First-principles data

Formula; Space group; System; measured; Theory; Remark; Result
Ge; Cmcm; -; Ge (Fd-3m): volume 22.63 Å³/atom (diffraction); PET-OMat-S (machine-learned potential); -; volume per atom 25.9 Å^3/atom
Sn3GeO8; C2/m; -4.5% uniaxial strain along [100]; -; PBE; -; "longest Sn bond length in the first coordination shell 2.111 Å; ⟨ε_⊥⟩ 1.520 %"
Mg6ZnS7; R-3m; -; -; PBEsol; -; lowest q = 0 optical phonon frequency ν_opt (minus sign if imaginary) 61.50 cm⁻¹
GaAlO3; No. 161; biaxially strained by +1% in the (0001) plane, cell otherwise fixed; -; LDA; -; electron effective mass m* 0.34 mₑ
Ca2WReO6; No. 225; -; -; PBEsol; -; formation energy from the elements -2.22 eV per atom
LiBiO2; No. 141; -; LiBiO2 (Ibam): volume 14.51 Å³/atom (diffraction); PBEsol; -; volume per atom 13.3 Å^3/atom
Rb2SnI6; No. 225; ε_biax = +2.4% in the (001) plane; unstrained Rb2SnI6 (Fm-3m): volume 43.36 Å³/atom (diffraction); PBE; -; volume per atom 47.3 Å^3/atom
TiCoCuAl; P4mm; +0.8% biaxial strain in the (001) plane; -; PBEsol; -; lattice strain perpendicular to the (001) planes -0.923 %
Rb2SnCl6; No. 225; P = 1 GPa; Rb2SnCl6 (Fm-3m): highest zone-centre phonon 318 cm⁻¹ (at room temperature, by Raman spectroscopy, on small crystals); CHGNet 0.3.0 (machine-learned potential); without LO-TO splitting; ω_max(Γ) 303 cm⁻¹
KI; -; sheet; -; PBEsol+SOC; -; calculated energy gap 3.79 eV
ScTaN2; P63/mmc; +0.75% shear strain between [11-20] and [0001]; -; rev-vdW-DF2; -; calculated energy gap 0.00 eV
Sb2Se2Te; -; isolated sheet; -; LDA; doubtful; electron affinity (EA) 4.44 eV
ordered Sn0.125Ge0.875Se; No. 8; biaxially strained by +2.4% in the (001) plane, cell otherwise fixed; -; LDA; -; calculated energy gap 0.75 eV
Ga2AlBAs4; No. 6; -; -; PET-OMat-S (machine-learned potential); -; volume per atom 21.0 Å^3/atom
Mn2O3; No. 63; -; Mn2O3 (Ia-3): volume 10.44 Å³/atom (diffraction); PET-OMat-S (machine-learned potential); -; volume per atom 11.9 Å^3/atom
Si4CSn3; Pm; -; -; MACE-MPA-0 (machine-learned potential); -; lowest q = 0 optical phonon frequency ν_opt (minus sign if imaginary) 56.96 cm⁻¹